Calculated properties

At the DFT-PBEsol level, BiAuNa$_{4}$S$_{4}$ (C2/m, no. 12) (-1.2% uniaxial deformation along [010]) shows an atomic volume of 24 Å³ per atom.

At the DFT-PBE level, manganese germanium nitride (P3m1, no. 156) (+1% isotropic strain within the (0001) plane) (remark: not the ground state; doubtful) shows a net magnetic moment μ of 0.7 μ_B/atom.

According to DFT (LDA), InS (C2/m) (at 1.5 GPa) has an atomic volume of 21 Å³ per atom. Experiment gives InS (Pnnm) at ambient pressure a volume of 23.29 Å³/atom (diffraction).

At the PET-MAD-S 1.6+D3(BJ) (machine-learned potential) level, β-Zr$_{2}$N$_{2}$S (at 1.5 gigapascals) shows an atomic volume of 14 Å³ per atom. Measurements on Zr2N2S (P63/mmc) at ambient pressure find a volume of 14.47 Å³/atom (diffraction).

At the PBE+U level, SrMn7O12 (Im-3) shows an atomic volume of 11 Å³ per atom.

At the vdW-DF2 level, MoSeTe (R3m, no. 160) shows a wavenumber of the lowest-lying optical phonon at the Brillouin zone centre (negative if imaginary) of 123.4 cm⁻¹.

According to GFN1-xTB (tight binding), ordered Ga$_{0.5}$Al$_{0.5}$P (R3m, no. 160) has an atomic volume of 22 Å³ per atom.

According to WC, Ni5Zn4Si (P4/mmm) has a DOS within ~0.2 eV of E$_{F}$ of 0.386 states/eV per atom.

At the DFT (r2SCAN) level, GaIn$_{3}$P$_{2}$As$_{2}$ (Cm, no. 8) shows an atomic volume of 26 Å³ per atom.

According to optB88-vdW, VTaS$_{5}$ (I4mm, no. 107) (at 1 gigapascals) has a DOS within ~0.2 eV of E$_{F}$ of 0.599 states/eV per atom.

According to rSCAN, Tl4PbTe3 (I4/mcm) (+2.25% biaxial strain in the (001) plane) has a calculated energy band gap of 0.7 eV. When unstrained Tl4PbTe3 (tetragonal, I4/mcm) is measured, the band gap is 0.19 eV (single crystal, ellipsometry / UV-vis diffuse reflectance).

According to WC, CaF2 (Fm-3m) (-1% biaxial strain in the (001) plane) has an atomic volume of 13 Å³ per atom. As measured, unstrained CaF2 (Fm-3m) has a volume of 13.58 Å³/atom (diffraction).

At the PET-OMAD-S (machine-learned potential) level, Rb4Si2GeCS2 (Cm) shows an atomic volume of 27 Å³ per atom.

According to DFT-PBEsol, a sheet of BiSb3S6 (remark: doubtful) has a hole effective mass (harmonic mean over directions) of 0.633 m_e.

According to PET-OMat-S (machine-learned potential), α-titanium aluminium carbide 312 (-0.75% isotropic strain within the (0001) plane) has an atomic volume of 13 Å³ per atom.

According to DFT (LDA), TiWO5 (I4mm) (remark: doubtful: it includes the strain energy of another functional's geometry) has a ΔH$_{f}$ of -2.7 eV atom⁻¹.

According to MACE-MPA-0 (machine-learned potential), Ge1 In1 Sc1 Se4 (#119) (-3% strain along [001], no Poisson relaxation) has a strain energy per atom of 7.653 meV per atom and a uniaxial stress σ (positive in tension) of -3.538 GPa.

According to DFT-PBE, Tl2O3 (R-3c) has a wavenumber of the lowest-lying optical phonon at the Brillouin zone centre (negative if imaginary) of 68.67 cm⁻¹.

At the GFN1-xTB (tight binding) level, zinc-blende gallium mononitride (at 4.5 gigapascals) (remark: without LO-TO splitting) shows an ω$_{max}$(Γ) of 437 cm⁻¹. Measurements on GaN (F-43m) at ambient pressure find a highest zone-centre phonon of 552 cm⁻¹.

According to DFT-PBEsol, CeB$_{3}$C$_{3}$ (R3m, no. 160) (+1.5% isotropic strain within the (0001) plane) (remark: doubtful) has a DOS within ~0.2 eV of E$_{F}$ of 0.585 states/eV per atom.

At the DFT (r2SCAN) level, Au$_{3}$AgS$_{2}$ (C2/m, no. 12) shows a CBM effective mass of 0.30 m_e.

According to hybrid DFT (HSE06), NbRuSr$_{2}$O$_{6}$ (I4/m, no. 87) (-1.5% isotropic strain within the (001) plane) has a max. atomic spin moment m$_{s}$ of 0.607 Bohr magnetons.

At the SevenNet-0+D3(BJ) (machine-learned potential) level, ordered Cs$_{0.5}$K$_{0.5}$Cl (R$\bar{3}$m, no. 166) (+1% isotropic strain within the (0001) plane) shows an atomic volume of 37 Å³ per atom.

At the PBE+D3(BJ) level, wurtzite AlAs (P63mc) shows an atomic volume of 23 Å³ per atom. In experiments on AlAs (F-43m), the volume is 22.67 Å³/atom (diffraction).